Simulation summary

DFT-HSE06 predicts that Zr<sub>3</sub>HfGeSi [C2] has a calculated band gap of 0.00 eV.

optB88-vdW+SOC predicts that YPb [Cmcm] has a calculated band gap of 0.00 eV.

r2SCANh gives CsTlSiCl5Br [Imm2] (on the lattice of CsTlGeCl5Br) a calculated band gap of 4.03 eV.

Experimentally, InSe (layered bulk crystal, polytype not specified, R3m) at ambient pressure has a band gap of 1.35 eV (optical transmission). B1WC predicts that γ-indium monoselenide (external pressure of 4.5 GPa) has a calculated band gap of 1.28 eV.

DFT-HSE06 gives sodium lithium magnesium telluride (NaLiMgTe<sub>2</sub>) [P3m1] a calculated band gap of 2.74 eV.

HISS gives scandium zirconium nitride (ScZrN<sub>2</sub>) [P4/mmm] (-0.5% uniaxial strain parallel to [110]) a calculated band gap of 0.00 eV.

In the lab, Mg2SiO4 (forsterite, Pnma) shows a band gap of 8.7 eV (300 K, normal-incidence specular reflectance). DD-RSH-CAM predicts that magnesium orthosilicate [P-3m1] has a calculated band gap of 9.07 eV.

vdW-DF-cx predicts that La<sub>2</sub>PdIrMg<sub>4</sub> intermetallic [Amm2] (same cell size and shape as La<sub>2</sub>PdIrIn<sub>4</sub>) has a calculated band gap of 0.00 eV.

HSE06+D3 gives SiBr4 [I-42m] (at 4 GPa) a calculated band gap of 5.07 eV.

PBEsol+D3(BJ) predicts that CaCu<sub>4</sub>Sn intermetallic [F-43m] has a calculated band gap of 0.00 eV.

revPBE0 predicts that Ba2ZrPbO6 [I4/m] has a calculated band gap of 4.43 eV.

r2SCAN+rVV10+SOC predicts that PbHgSSe [P63mc] (at 1 GPa) has a calculated band gap of 0.67 eV.

DFT-HSE06 predicts that YZrZn2 [P4/mmm] has a calculated band gap of 0.00 eV.

DFT-HSE06 predicts that 2H-BaNiO3 [P63/mmc] has a calculated band gap of 3.34 eV.

DFT-HSE06 gives InLiGe<sub>2</sub>O<sub>6</sub> [R3] a calculated band gap of 3.73 eV.

DFT (LDA) gives CsNa2LaCl6 [R3] (on the lattice of CsNa2YCl6) a calculated band gap of 4.51 eV.

r2SCAN-L predicts that MgInCu<sub>3</sub>Ag intermetallic [R3m] has a calculated band gap of 0.00 eV.

HISS gives Sc<sub>4</sub>Zr<sub>3</sub>TiIn<sub>4</sub> intermetallic [C2/m] a calculated band gap of 0.00 eV.

PBEsol+DMFT predicts that Ti3Mo3Sb2 [R32] has a calculated band gap of 0.00 eV.

Experiment gives BeS (F-43m) a band gap of 5.5 eV. DD-RSH-CAM gives BeS [P-3m1] a calculated band gap of 5.18 eV.

DFT-PBEsol gives LaPtSn intermetallic [P-6m2] ((11-20) in-plane biaxial strain of -3.6%, no out-of-plane cell relaxation) a calculated band gap of 0.00 eV.

HSEsol predicts that barium gold indium silicide (BaAuIn<sub>2</sub>Si) [I4mm] has a calculated band gap of 0.00 eV.

DFT-r2SCAN predicts that Sn<sub>3</sub>RhIr<sub>2</sub>Mn<sub>3</sub>Ti<sub>3</sub> [Imm2] has a calculated band gap of 0.33 eV.

DFT-HSE06 gives copper indium gallium sulfide (CuInGa<sub>4</sub>S<sub>8</sub>) [P-42m] (same cell size and shape as CuInGa<sub>4</sub>Se<sub>8</sub>) a calculated band gap of 1.51 eV.

PBEsol0 gives MoCs<sub>2</sub>OF<sub>5</sub> [I4mm] ((001) in-plane biaxial strain of -3.6%, no out-of-plane cell relaxation) a calculated band gap of 3.94 eV.

r2SCANh+SOC gives NbAg<sub>3</sub>S<sub>3</sub>Se [R3m] (same cell size and shape as Ag<sub>3</sub>VS<sub>3</sub>Se) a calculated band gap of 2.37 eV.

LDA+SOC predicts that vanadium germanide (VGe) [P2<sub>1</sub>3] has a calculated band gap of 0.00 eV.

HSE06+D3(BJ) predicts that SnPt2S2Se4 [Cm] has a calculated band gap of 1.12 eV.

DFT-HSE06 gives Hf<sub>2</sub>CN [Pmmn] a calculated band gap of 0.00 eV.

DFT-HSE06 predicts that barium lead oxide (BaPb<sub>2</sub>O<sub>3</sub>) [Immm] has a calculated band gap of 1.56 eV.

MS-B86bl gives RhIr2Mg3 [P4/mmm] a calculated band gap of 0.00 eV.

evGW0@r2SCAN predicts that potassium rubidium aluminum selenide (KRbAl<sub>2</sub>Se<sub>4</sub>) [Pm] has a calculated band gap of 4.58 eV.